Calculated properties

Crystal; Space group; System; Theory; Remark; Result; experiment
W2GaAlLu2O12; P-3; -; r2SCAN meta-GGA; -; E_f -2.77 eV per atom; -
Cs3F2Br; P-3m1; under biaxial strain of -3% in the (10-10) plane; HSE06 hybrid DFT; -; calculated direct gap Eg,dir 5.528 eV; -
TaNb2MoP4; P3m1; -; HISS; -; calculated band gap 0.00 eV; -
AlGaS5 (aluminum gallium sulfide); I-4; -; HSE06 hybrid DFT; without LO-TO splitting; highest phonon wavenumber at q = 0 (without LO–TO splitting) 484 cm⁻¹; -
intermetallic BaRh2Cd; R-3m; -; HSE06 hybrid DFT; -; near-Fermi-level density of states (DOS, window half-width ≈ 0.2 eV) 0.314 states/eV per atom; -
Ga4ScZr2HfSb4; Imm2; -; GGA-PBEsol; -; calculated band gap 0.00 eV; -
intermetallic Li2RhGa; F-43m; -; optB88-vdW; -; atomic volume 13.5 Å³/atom; volume = 13.72 Å³/atom (diffraction)
intermetallic Cu3Cd; Pm-3m; in the Au3Cd lattice; WC; -; near-Fermi-level density of states (DOS, window half-width ≈ 0.2 eV) 0.360 states/eV per atom; -
ordered MgSe0.4Te0.6; R3m; -; r2SCAN meta-GGA; -; "crystal density 3.587 g/cm3; average nearest-neighbor distance ⟨dNN⟩ 2.673 Å; lattice parameter a 4.422 Å; lattice parameter c 54.31 Å; average distance from the Mg site to its 4 nearest neighbors 2.713 Å"; -
SbS2; C2/m; -1% biaxial strain in the (001) plane; optB86b-vdW; -; calculated band gap 0.55 eV; -
TiHfMoC3 (titanium hafnium molybdenum carbide); Imm2; -; mBEEF; -; near-Fermi-level density of states (DOS, window half-width ≈ 0.2 eV) 0.313 states/eV per atom; -
BeSe (beryllium selenide); P-3m1; -; rev-vdW-DF2; without LO-TO splitting; highest phonon wavenumber at q = 0 (without LO–TO splitting) 501 cm⁻¹; BeSe (F-43m): highest zone-centre phonon = 501 cm⁻¹ (film, Raman scattering)
SnSeS; I212121; -; PET-OMat-S+D3(BJ) (machine-learned potential); doubtful: it relaxed to a cell whose proportions differ from the given one's by over 8%; atomic volume 28.1 Å³/atom; -
hexagonal BN; -; -; rev-vdW-DF2; -; lowest optical-branch frequency at the BZ center (negative for an imaginary mode) 49.76 cm⁻¹; -
Sr2YAgSe4 (strontium yttrium silver selenide); P2/m; at 8 GPa; r2SCAN meta-GGA; -; total (electronic + ionic) dielectric constant 12.7; -
beta-MnB; -; under biaxial strain of +2% in the (100) plane; DFT-LDA; -; magnetic moment per atom 0.98 μ_B/atom; unstrained MnB (Pnma): saturation moment per atom = 0.96 μB (extrapolated to 0 K)
Zn3HgSe3Te; R3m; -; r2SCAN+rVV10; -; E_f -0.59 eV per atom; -
VMnF6 (vanadium manganese fluoride); R-3; -; GGA-PBEsol; "not the ground state; without LO-TO splitting"; highest phonon wavenumber at q = 0 (without LO–TO splitting) 551 cm⁻¹; -
LaPt3B (lanthanum platinum boride); P4mm; -; PET-OMAD-S (machine-learned potential); -; atomic volume 16.5 Å³/atom; -
TaWV2Ge2 (tantalum tungsten vanadium germanide); P4mm; -; PET-MAD-S 1.6 (machine-learned potential); without LO-TO splitting; highest phonon wavenumber at q = 0 (without LO–TO splitting) 329 cm⁻¹; -
BaCdGa; P63/mmc; on the lattice of BaCdSn; r2SCAN meta-GGA; -; near-Fermi-level density of states (DOS, window half-width ≈ 0.2 eV) 1.176 states/eV per atom; -
intermetallic Ti4RuPd; P4/mmm; under biaxial strain of -1% in the (001) plane; HSE06 hybrid DFT; -; "energy relative to the unstrained structure 2.519 meV/atom; half-trace of the in-plane stress tensor (compression negative) -2.830 GPa"; -
Ca2CN2I2; C2/m; -; PET-OMAD-S (machine-learned potential); -; E_f -1.31 eV per atom; -
intermetallic Hf4VRu; P4/mmm; -; SevenNet-0 (machine-learned potential); not the ground state; "elastic stiffness constant C44 19.73 GPa; Poisson's ratio (Hill) 0.418; isotropic aggregate VP 3.266 km/s; shear sound speed (polycrystalline) 1.228 km/s; elastic-constant Debye temperature TD 155.5 K"; -